Calculated properties

Calculations on LiAgF4 [C2/c] with r2SCAN yield a net magnetic moment of 0.00 μB/atom.

Calculations on GaMnSi [I4/mmm] with r2SCAN yield a net magnetic moment of 0.76 μB/atom.

Calculations on KMo3O8Y [R-3m] with r2SCAN+rVV10 yield a net magnetic moment of 0.00 μB/atom.

With r2SCAN+U, we obtain for NiO4Sr3 [I-43m] (remark: the magnetic order is undecided) a net magnetic moment of 0.25 μB/atom.

With r2SCAN, we obtain for YNi2Au3 [C2221] a net magnetic moment of 0.00 μB/atom.

Calculations on Al6Co5Mn [Cmmm] with r2SCAN yield a net magnetic moment of 0.14 μB/atom.

With r2SCAN+rVV10, we obtain for P2PdRe [P21/m] a net magnetic moment of 0.00 μB/atom.

Calculations on BaS3Sb [P21/c] with vdW-DF-cx yield a net magnetic moment of 0.00 μB/atom.

Calculations on AgS3Ta [Cmcm] with r2SCAN yield a net magnetic moment of 0.00 μB/atom.

With r2SCAN, we obtain for Fe9Hf2Th [R-3m] a net magnetic moment of 1.53 μB/atom.

With r2SCAN+U, we obtain for F7Mn2Mo [C2] a net magnetic moment of 0.00 μB/atom.

Calculations on Cu3SSe3Ta [R3m] with r2SCAN yield a net magnetic moment of 0.00 μB/atom.

Calculations on Zr2SiO6 [C2] with r2SCAN yield a net magnetic moment of 0.00 μB/atom.

Calculations on RuRhInSb4 [Pm] with r2SCAN+rVV10 yield a net magnetic moment of 0.00 μB/atom.

Calculations on BNO4 [P21] with r2SCAN+rVV10 yield a net magnetic moment of 0.00 μB/atom.

With r2SCAN+rVV10, we obtain for Ni3GaP3 [Pmm2] a net magnetic moment of 0.00 μB/atom.

With r2SCAN, we obtain for V7CrGa4N4 [P63mc] a net magnetic moment of 0.00 μB/atom.

With r2SCAN+rVV10, we obtain for As4BaCo2Nb2 [Pmna] (remark: the magnetic order is undecided) a net magnetic moment of 0.00 μB/atom.

With r2SCAN, we obtain for Mn13N24Si11 [P-4] a net magnetic moment of 0.06 μB/atom.

Calculations on Ti2Mn3CoGa2 [Pn-3m] with r2SCAN yield a net magnetic moment of 0.83 μB/atom.

With r2SCAN+rVV10, we obtain for At5GaMg [C2/m] a net magnetic moment of 0.00 μB/atom.

Calculations on Fe4Co8Al3P [P4/mmm] with r2SCAN yield a net magnetic moment of 1.38 μB/atom.

With r2SCAN, we obtain for Ge5Sc2 [Cmcm] a net magnetic moment of 0.00 μB/atom.

Calculations on C3IrZn4 [P1] with r2SCAN yield a net magnetic moment of 0.00 μB/atom.

With r2SCAN+U, we obtain for GeNi2O5Zn [Cmcm] a net magnetic moment of 0.11 μB/atom.

Calculations on Cu2O5PtRu [P2/m] with r2SCAN yield a net magnetic moment of 0.00 μB/atom.

Calculations on Ga8Si [Cmce] with r2SCAN yield a net magnetic moment of 0.00 μB/atom.

With HSE06, we obtain for cuprous ferrite [Pna21] a net magnetic moment of 0.00 μB/atom. As measured, CuFeO2 (delafossite, rhombohedral, R-3m) has a saturation moment per atom of 1.25 μB (powder, in a saturating field, 8 K, pulsed-field magnetization).

Calculations on ZrNb2N2 [P63/mmc] with r2SCAN yield a net magnetic moment of 0.00 μB/atom.

With r2SCAN+rVV10, we obtain for AgPtSe2 [P2/m] a net magnetic moment of 0.00 μB/atom.

With r2SCAN, we obtain for In3Y5 [P63/mcm] a net magnetic moment of 0.00 μB/atom.

Calculations on Tl4Ag2Hg5Te8 [P-1] with PBEsol yield a net magnetic moment of 0.00 μB/atom.